First-principles data

Q: What does HSE06 hybrid DFT give for nickel dioxide (NiO2) (I41/amd, No. 141) (remark: doubtful: it includes the strain energy of another functional's geometry)?
A: The total energy with respect to the P-3m1 structure is 300.6 meV per atom.

Q: What does LAK give for calcium hydride (CaH2) (Fm-3m, No. 225) (+1% biaxial strain parallel to (001))?
A: The mean atomic volume is 13.5 Å3/atom.
Experimentally, unstrained CaH2 (Pnma) has a volume of 12.25 Å³/atom (150 K, diffraction).

Task: estimate the MACE-MPA-0 (machine-learned potential) result for V3Al (P4/mmm).
Answer: mean atomic volume 13.8 Å3/atom

Task: estimate the MACE-MPA-0 (machine-learned potential) result for Y3BiO6 (R-3, No. 148).
Answer: C44 51.45 GPa, Hill-averaged Poisson ratio 0.321, longitudinal sound velocity vl (polycrystalline) 5.682 km/s, transverse wave speed cT in a polycrystalline solid 2.919 km/s and elastic-constant Debye temperature TD 386.1 K

Q: What does DFT (PBEsol) give for K4IrS4 (C2/m, No. 12) (remark: not the ground state)?
A: The net magnetization is 0.33 μB per atom.

Task: estimate the DFT (PBEsol) result for Cr3Rh13 (Amm2, No. 38) (at 4 GPa).
Answer: a-axis lattice constant 7.430 angstrom, lattice constant b 7.445 angstrom, length of lattice vector c 7.505 angstrom, density ρ 11.95 g/cc, average nearest-neighbor distance ⟨dNN⟩ 2.570 angstrom and minimum distance from Rh to its nearest neighbors 2.531 angstrom

Q: What does DFT (PBEsol) give for ordered AlGaS2.5Se0.5 (C2, No. 5) (+1.5% biaxial strain parallel to (001))?
A: The hole effective mass (harmonic mean over directions) is 0.639 m0, the E_strain is 4.648 meV per atom and the mean biaxial stress (tension positive) is 2.804 GPa.

Q: What does r2SCAN+rVV10 give for C4H8N10O8 (P-1, No. 2) (+1.6% biaxial strain parallel to (010))?
A: The mean atomic volume is 9.5 Å3/atom.
Measurements on unstrained C4H8N10O8 (P-1) find a volume of 9.79 Å³/atom (296 K, diffraction).

Task: estimate the HSE06 hybrid DFT result for Fe2PdAl2B2 (Cmmm).
Answer: near-Fermi-level density of states (DOS, window half-width ≈ 0.2 eV) 0.217 states/eV per atom, spin polarization ratio near the Fermi energy -13.65 % and largest local magnetic moment (spin contribution) 2.011 Bohr magnetons

Task: estimate the r2SCAN meta-GGA result for cubic titanium disulfide (-2% biaxial strain parallel to (110)).
Answer: density ρ 3.243 g/cc, average nearest-neighbor distance ⟨dNN⟩ 2.411 angstrom, minimum distance from Ti to its nearest neighbors 2.408 angstrom, maximum first-shell bond length around titanium 2.428 angstrom and strain perpendicular to the (110) plane 1.216 %
Experiment gives unstrained TiS2 (P-3m1) a density of 3.24 g/cm³.

Q: What does MVS give for In2S2Se (I41md, No. 109)?
A: The computed lowest direct bandgap is 2.799 eV.

Q: What does DFT (PBEsol) give for MoSiC2 (P-4m2) (at 2.5 GPa)?
A: The near-Fermi-level density of states (DOS, window half-width ≈ 0.2 eV) is 0.670 states/eV per atom and the ⟨vF⟩ is 3.935 10⁵ m/s.

Q: What does HSE06+D3(BJ) give for carbon (C) (I4/mmm, No. 139)?
A: The near-Fermi-level density of states (DOS, window half-width ≈ 0.2 eV) is 0.305 states/eV per atom and the ⟨vF⟩ is 9.310 10⁵ m/s.

Q: What does r2SCAN meta-GGA give for Au2ZnIn3 (Pn-3m, No. 224)?
A: The heat of formation is -0.25 eV/atom.

Task: estimate the SevenNet-l3i5 (machine-learned potential) result for BaInVF6 (P312, No. 149).
Answer: mean atomic volume 21.6 Å3/atom

Q: What does SevenNet-l3i5 (machine-learned potential) give for B2 NiTi (at 16 GPa)?
A: The isotropic shear modulus μ (Hill approximation) is 28.88 GPa, the Hill-averaged Young's modulus is 83.57 GPa, the C11 is 273.3 GPa, the C12 is 256.8 GPa, the C44 is 61.96 GPa and the Hill-averaged Poisson ratio is 0.447.
Experiment gives NiTi (B2, Pm-3m) at ambient pressure a C11 of 180 GPa, a C12 of 150 GPa and a C44 of 40 GPa. Experiment gives NiTi (austenite, Pm-3m) at ambient pressure a Young's modulus of 83 GPa and a Poisson's ratio of 0.33 (typical value for wire). Experiment gives NiTi (phase not stated) at ambient pressure a shear modulus of 27 GPa (parent (austenite) phase).